Simulation summary

1. GaBP2 in P-4m2, +3% biaxial strain parallel to (001): PBEsol on HSE06 bands with spin–orbit coupling (remark: doubtful) orientation-averaged electron mobility at 300 K 326.4 cm² V⁻¹ s⁻¹, directionally averaged electron mobility in the plane of the applied strain at T = 300 K 452.8 cm² V⁻¹ s⁻¹, μ_e at 300 K (⊥ strained plane) 73.73 cm² V⁻¹ s⁻¹, μ_p normal to the strained plane at 300 K 614.5 cm² V⁻¹ s⁻¹
2. AlBN2 in P-4m2: PBEsol on HSE06 bands with spin–orbit coupling orientation-averaged electron mobility at 300 K 449.9 cm² V⁻¹ s⁻¹, ab-plane electron mobility μ_e at T = 300 K 453.4 cm² V⁻¹ s⁻¹, c-axis component of the electron mobility tensor at 300 K 442.8 cm² V⁻¹ s⁻¹
3. zinc-blende AlP in F-43m, at 2 GPa: PBEsol on HSE06 bands with spin–orbit coupling orientation-averaged electron mobility at 300 K 553.8 cm² V⁻¹ s⁻¹, μ_p at 300 K (isotropic average) 99.12 cm² V⁻¹ s⁻¹; vs expt.: AlP (zincblende, F-43m) at ambient pressure: electron mobility = 80 cm²/(V s) (300 K, intrinsic)
4. wurtzite BeO: PBEsol on HSE06 bands with spin–orbit coupling orientation-averaged electron mobility at 300 K 460.8 cm² V⁻¹ s⁻¹, ab-plane electron mobility μ_e at T = 300 K 463.2 cm² V⁻¹ s⁻¹, c-axis component of the electron mobility tensor at 300 K 455.9 cm² V⁻¹ s⁻¹
5. rock-salt BaTe in Fm-3m: PBEsol on HSE06 bands with spin–orbit coupling orientation-averaged electron mobility at 300 K 56.42 cm² V⁻¹ s⁻¹, directionally averaged electron mobility in the plane of the applied strain at T = 300 K 56.42 cm² V⁻¹ s⁻¹, μ_e at 300 K (⊥ strained plane) 56.42 cm² V⁻¹ s⁻¹, μ_p at 300 K (isotropic average) 39.40 cm² V⁻¹ s⁻¹, average hole drift mobility in the plane of strain at 300 K 39.40 cm² V⁻¹ s⁻¹, μ_p normal to the strained plane at 300 K 39.40 cm² V⁻¹ s⁻¹
6. berndtite (SnS2) in P-3m1, +0.75% biaxial strain parallel to (0001): PBEsol on HSE06 bands with spin–orbit coupling orientation-averaged electron mobility at 300 K 74.16 cm² V⁻¹ s⁻¹, directionally averaged electron mobility in the plane of the applied strain at T = 300 K 78.01 cm² V⁻¹ s⁻¹, μ_e at 300 K (⊥ strained plane) 66.46 cm² V⁻¹ s⁻¹, μ_p at 300 K (isotropic average) 21.06 cm² V⁻¹ s⁻¹, average hole drift mobility in the plane of strain at 300 K 6.231 cm² V⁻¹ s⁻¹, μ_p normal to the strained plane at 300 K 50.72 cm² V⁻¹ s⁻¹; vs expt.: SnS2 (P-3m1): electron mobility = 46 cm²/(V s) (single crystal, 298 K, n-type, vapor transport, annealed 500 C in sulfur)
7. wurtzite CdTe in P63mc: PBEsol on HSE06 bands with spin–orbit coupling orientation-averaged electron mobility at 300 K 1277 cm² V⁻¹ s⁻¹, ab-plane electron mobility μ_e at T = 300 K 1257 cm² V⁻¹ s⁻¹, c-axis component of the electron mobility tensor at 300 K 1317 cm² V⁻¹ s⁻¹, μ_p at 300 K (isotropic average) 91.80 cm² V⁻¹ s⁻¹, hole mobility perpendicular to the c axis at 300 K 103.3 cm² V⁻¹ s⁻¹, c-axis μ_p at 300 K 68.88 cm² V⁻¹ s⁻¹; vs expt.: CdTe (F-43m): electron mobility = 1000 cm²/(V s) (298 K), electron mobility = 1050 cm²/(V s) (295 K), hole mobility = 100 cm²/(V s) (maximum value), hole mobility = 100 cm²/(V s) (300 K, undoped); CdTe (phase not stated): electron mobility = 0.105 m²/(V s) (300 K, high-purity, zone refined), hole mobility = 100 cm²/(V s) (298 K, intrinsic, nominal value)
8. Na2Te in Fm-3m, -2% [001] uniaxial strain: PBEsol on HSE06 bands with spin–orbit coupling orientation-averaged electron mobility at 300 K 131.5 cm² V⁻¹ s⁻¹, electron mobility parallel to the applied stress at 300 K 130.5 cm² V⁻¹ s⁻¹, average μ_e perpendicular to the stress direction at T = 300 K 131.9 cm² V⁻¹ s⁻¹
9. MgGeN2 in R3m, +1.5% biaxial strain parallel to (0001): PBEsol on HSE06 bands with spin–orbit coupling orientation-averaged electron mobility at 300 K 794.3 cm² V⁻¹ s⁻¹, directionally averaged electron mobility in the plane of the applied strain at T = 300 K 869.3 cm² V⁻¹ s⁻¹, μ_e at 300 K (⊥ strained plane) 644.4 cm² V⁻¹ s⁻¹
10. rocksalt SrTe in Fm-3m: PBEsol on HSE06 bands with spin–orbit coupling orientation-averaged electron mobility at 300 K 70.92 cm² V⁻¹ s⁻¹, directionally averaged electron mobility in the plane of the applied strain at T = 300 K 70.92 cm² V⁻¹ s⁻¹, μ_e at 300 K (⊥ strained plane) 70.92 cm² V⁻¹ s⁻¹, μ_p at 300 K (isotropic average) 52.57 cm² V⁻¹ s⁻¹, average hole drift mobility in the plane of strain at 300 K 52.57 cm² V⁻¹ s⁻¹, μ_p normal to the strained plane at 300 K 52.57 cm² V⁻¹ s⁻¹
11. SrGaGeH in P3m1, +1.5% biaxial strain in the (0001) plane: PBEsol on HSE06 bands with spin–orbit coupling orientation-averaged electron mobility at 300 K 205.3 cm² V⁻¹ s⁻¹, directionally averaged electron mobility in the plane of the applied strain at T = 300 K 281.7 cm² V⁻¹ s⁻¹, μ_e at 300 K (⊥ strained plane) 52.45 cm² V⁻¹ s⁻¹, μ_p at 300 K (isotropic average) 395.9 cm² V⁻¹ s⁻¹, average hole drift mobility in the plane of strain at 300 K 439.7 cm² V⁻¹ s⁻¹, μ_p normal to the strained plane at 300 K 308.3 cm² V⁻¹ s⁻¹
12. B1 CaTe, -3% biaxial strain parallel to (111): PBEsol on HSE06 bands with spin–orbit coupling orientation-averaged electron mobility at 300 K 111.1 cm² V⁻¹ s⁻¹, directionally averaged electron mobility in the plane of the applied strain at T = 300 K 111.3 cm² V⁻¹ s⁻¹, μ_e at 300 K (⊥ strained plane) 110.5 cm² V⁻¹ s⁻¹, μ_p at 300 K (isotropic average) 132.7 cm² V⁻¹ s⁻¹, average hole drift mobility in the plane of strain at 300 K 153.3 cm² V⁻¹ s⁻¹, μ_p normal to the strained plane at 300 K 91.46 cm² V⁻¹ s⁻¹